Simulation summary

crystal & space group & system & functional & remark & volume [Å3/atom] & observed \\
\hline
stannite copper zinc germanium selenide & - & - & PBEsol & - & 21 & volume 21.73 Å³/atom (diffraction) \\
Pb5ZnSTe5 & P3m1 & - & r2SCAN & - & 41 & - \\
NaScAs₂O₇ & C2 & - & HSE06 & - & 13 & - \\
BaYbFe₄O₇ & I-4 & - & SevenNet-l3i5 (machine-learned potential) & - & 14 & - \\
Ge7Si & P-4m2 & +1% uniaxial strain along [100] & r2SCAN & - & 23 & - \\
BiNbO₄ (bismuth niobate) & C2/c & +0.75% biaxial strain in the (010) plane & r2SCAN & - & 13 & unstrained BiNbO4 (P-1): volume 13.55 Å³/atom (diffraction) \\
TaWNbC₃ & P3m1 & - & MACE-MPA-0 (machine-learned potential) & - & 11 & - \\
wurtzite indium antimonide & - & -2.4% uniaxial strain along [0001] & HSE12s & - & 34 & unstrained InSb (F-43m): volume 34.12 Å³/atom (diffraction) \\
C₅H₄N₂O₃S₂ & P-1 & - & PET-OMAD-S+D3(BJ) (machine-learned potential) & - & 10 & volume 11.38 Å³/atom (293 K, diffraction) \\
Ni₃Ag₂Cu₂ & I4mm & - & SevenNet-l3i5 (machine-learned potential) & - & 13 & - \\
Cu₂CdSe₄ & I4₁/a & - & vdW-DF-cx & - & 21 & - \\
Mn₃Si (trimanganese silicide) & Pm-3n & - & r2SCAN & doubtful: the run may have ended in a false, metastable or unconverged electronic or spin state & 11 & Mn3Si (Fm-3m): volume 11.67 Å³/atom (diffraction) \\
Y2Ga2Ge2N & I4/mmm & at 2.5 GPa & PBEsol & - & 18 & - \\
TiRuNiSi₃ & Pm & - & r2SCAN & - & 13 & - \\
Lu₂BiO₂ & I4/mmm & at 8 GPa & PBEsol & - & 17 & - \\
SrCuNiP₂ & C2 & - & PBEsol & - & 15 & - \\
Sc₂InSe & R3m & - & r2SCAN & - & 23 & - \\
Pt3O4 & Pm-3n & -1% uniaxial strain along [001] & SevenNet-l3i5 (machine-learned potential) & - & 13 & - \\
Ge₃STe₂ & Cm & - & PET-OMat-S (machine-learned potential) & - & 26 & - \\
Ca₃BiO₆ & R-3 & - & SevenNet-l3i5 (machine-learned potential) & - & 15 & - \\
BiNiO₃ (bismuth nickelate) & R-3c & - & SevenNet-l3i5 (machine-learned potential) & - & 11 & - \\
HfMo₂Sn & P2₁/m & - & PBEsol & - & 18 & - \\
C₄H₈N₂OS & P2₁/c & at 4 GPa & LDA & - & 7 & C4H8N2OS (P21/c) at ambient pressure: volume 10.29 Å³/atom (298 K, diffraction) \\
alpha-PbO & P4/nmm & - & optB88-vdW & - & 21 & volume 19.64 Å³/atom (diffraction) \\